First-principles data

When La2PtGe2 (I41md, tetragonal) (no spin) is calculated with r²SCAN, the formation energy per atom is -1.06 eV per atom.

We ran r2SCAN+rVV10 on Pd2S (Fmm2) and found that its volume is 16.6 Å³ per atom.

We ran r2SCAN+rVV10 on Cr2Mo2Te5 (P-1, triclinic) and found that its calculated density is 6.90 g/cm^3, its decomposition energy (negative if stable) is 64 meV/atom, its cohesive energy (E_coh) is 3.86 eV per atom and its DOS(EF) is 0.35 per eV per atom.

When AgGeF3 (P3) is calculated with r²SCAN, the formation energy per atom is -1.91 eV per atom.

When Na3ZnSn(PO4)3 (Cc, monoclinic) is calculated with HSE, the calculated smallest valence-to-conduction band separation at the same k-point is 4.93 eV, the calculated band gap with SOC is 4.89 eV, the calculated density is 3.52 g/cm^3 and the decomposition energy (negative if stable) is 35 meV/atom.

We ran r2SCAN+D4 on TeS4O14 (P21/c, monoclinic) and found that its shear modulus is 14 GPa and its Young's modulus (Y) is 34 GPa.

When PdGaF7 (P-1, triclinic) is calculated with r2SCAN+rVV10, the formation energy per atom is -2.07 eV per atom.

When Cs2Mn3S4 (Ibam) is measured, the volume is 26.86 Å³/atom (diffraction). When Cs2Mn3S4 (Ibam) is calculated with HSE, the volume is 27.5 Å³ per atom.

When MnRhAl2 (I4/mmm, tetragonal) (double counting: fixed, bands: r2scan, kelvin: 600) is calculated with r2SCAN+DMFT at 600 K with a fixed double counting, paramagnetic, the energy gap from paramagnetic DMFT is 0.0 eV, the largest PM-state long-lived site magnetic moment along one axis calculated with DMFT is 1.96 μ_B and the largest instantaneous local magnetic moment along one axis from DMFT is 2.48 μ_B.

We ran r2SCAN+U on GdY3RuCl5 (P1, triclinic) and found that its calculated density is 4.29 g/cm^3 and its decomposition energy (negative if stable) is 40 meV/atom.

We ran r2SCAN+rVV10 on the (211) surface of CO2 (Pa-3) and found that its surface energy γ is 0.15 J m⁻².

We ran GGA-PBEsol on the (310) Zn2SiO4-III surface (Pnma, orthorhombic) and found that its surface energy γ is 0.81 J m⁻².